At the BEEF-vdW level, orthorhombic BaMnF4 [#36] shows a volume of 17.1 Å³/atom. Experimentally, it has a volume of 15.93 Å³/atom (245 K, diffraction). At the PBEsol level, spinel CoCr2O4 shows a volume of 9.9 Å³/atom. As measured, it has a volume of 10.34 Å³/atom (diffraction). According to vdW-DF-cx, tetragonal γ-LiAlO2 has a volume of 10.6 Å³/atom. Experiment gives LiAlO2 (P41212) a volume of 10.52 Å³/atom (diffraction). According to rVV10, antifluorite Mg2Sn [#225] has a volume of 26.6 Å³/atom. In the lab, Mg2Sn (Fm-3m) shows a volume of 25.80 Å³/atom (diffraction). At the RPBE level, Cr23C6 [Fm-3m] shows a volume of 10.3 Å³/atom. In the lab, it shows a volume of 10.41 Å³/atom (diffraction). At the revPBE+D3 level, rhombohedral CoTiO3 [#148] (remark: D3 may have made this false) shows a volume of 10.3 Å³/atom. When it is measured, the volume is 10.31 Å³/atom (diffraction). At the RPBE level, NaInO2 [R-3m] shows a volume of 13.4 Å³/atom. According to revPBE, B2 TiNi has a volume of 13.9 Å³/atom. In the lab, TiNi (P21/m) shows a volume of 13.73 Å³/atom (diffraction). According to OFR2, gamma-CuBr [#216] has a volume of 21.8 Å³/atom. Experiment gives it a volume of 23.09 Å³/atom (diffraction). At the OFR2 level, Tl4PbTe3 [I4/mcm] shows a volume of 31.8 Å³/atom. In experiments on Tl4PbTe3 (I4/mcm), the volume is 31.96 Å³/atom (diffraction). According to PBE0, trigonal (NH4)6Sb4(SO4)3F12 [#143] (remark: it relaxed far from the starting structure) has a volume of 10.9 Å³/atom. At the PET-OMATPES (a learned potential that was trained on r2SCAN), at its own relaxed structure and not DFT's level, rock-salt LaS [Fm-3m] shows a volume of 25.4 Å³/atom. When it is measured, the volume is 24.24 Å³/atom (diffraction). According to optB86b-vdW, Ce2O3 [P-3m1] has a volume of 15.1 Å³/atom. In experiments on Ce2O3 (P321), the volume is 15.80 Å³/atom (diffraction). At the vdW-DF2 level, siderite (FeCO3) [#167] shows a volume of 10.4 Å³/atom. As measured, it has a volume of 9.76 Å³/atom (diffraction). At the revPBE level, MoBr3 [Pmmn] (remark: it relaxed far from the starting structure) shows a volume of 52.9 Å³/atom. As measured, it has a volume of 28.53 Å³/atom (diffraction). According to AM05, mcconnellite (CuCrO2) has a volume of 10.5 Å³/atom. As measured, it has a volume of 10.91 Å³/atom (diffraction). According to MS2, monoclinic K2AgIn3Se6 [#15] has a volume of 30.5 Å³/atom. Measurements on K2AgIn3Se6 (C2/c) find a volume of 29.69 Å³/atom (293 K, diffraction). According to PBEsol, monoclinic CsInTe2 [#15] has a volume of 42.2 Å³/atom. Experimentally, it has a volume of 42.56 Å³/atom (293 K, diffraction). At the HSE06+D3 level, cubic Pd [#225] shows a volume of 14.2 Å³/atom. As measured, it has a volume of 14.75 Å³/atom (diffraction). According to HSE06, iridarsenite (IrAs2) [#14] has a volume of 17.4 Å³/atom. Measurements on it find a volume of 17.34 Å³/atom (diffraction). At the vdW-DF-cx level, γ-Si3N4 [#227] shows a volume of 8.4 Å³/atom. When Si3N4 (P63/m) is measured, the volume is 10.39 Å³/atom (150 K, diffraction). At the LDA level, orthorhombic Rb4Ge(P2Se6)2 [#29] shows a volume of 27.4 Å³/atom. In experiments on it, the volume is 30.18 Å³/atom (293 K, diffraction). At the r2SCAN, at 300 K with vibrations level, cubic EuF2 shows a volume of 16.6 Å³/atom. When EuF2 (Fm-3m) is measured, the volume is 16.23 Å³/atom (diffraction). At the r2SCAN0 level, SiS2-type BeBr2 shows a volume of 29.1 Å³/atom. Experimentally, it has a volume of 26.77 Å³/atom (diffraction). According to PBEsol, cubic Laves phase ZrCo2 has a volume of 13.1 Å³/atom. Experimentally, ZrCo2 (Fd-3m) has a volume of 13.89 Å³/atom (diffraction). According to revTPSS, α-Co2SiO4 has a volume of 10.5 Å³/atom. Measurements on Co2SiO4 (Pnma) find a volume of 10.56 Å³/atom (diffraction). At the r2SCAN0 level, D022 NbAl3 shows a volume of 15.6 Å³/atom. According to revTPSS, Mn5Si3-type Zr5Si3 [P63/mcm] has a volume of 18.9 Å³/atom. Experimentally, it has a volume of 18.71 Å³/atom (diffraction). At the revPBE+D3 level, orthorhombic Eu3Sb4S9 [#62] shows a volume of 22.7 Å³/atom. In the lab, Eu3Sb4S9 (Pnma) shows a volume of 24.77 Å³/atom (diffraction). According to HSE06+D3, L12 TmPt3 has a volume of 15.8 Å³/atom. In experiments on TmPt3 (Pm-3m), the volume is 16.48 Å³/atom (diffraction). At the AM05 level, InGaO3 II shows a volume of 11.6 Å³/atom. In the lab, it shows a volume of 11.42 Å³/atom (diffraction). At the vdW-DF3-opt2 level, rock-salt HfC [Fm-3m] shows a volume of 12.4 Å³/atom.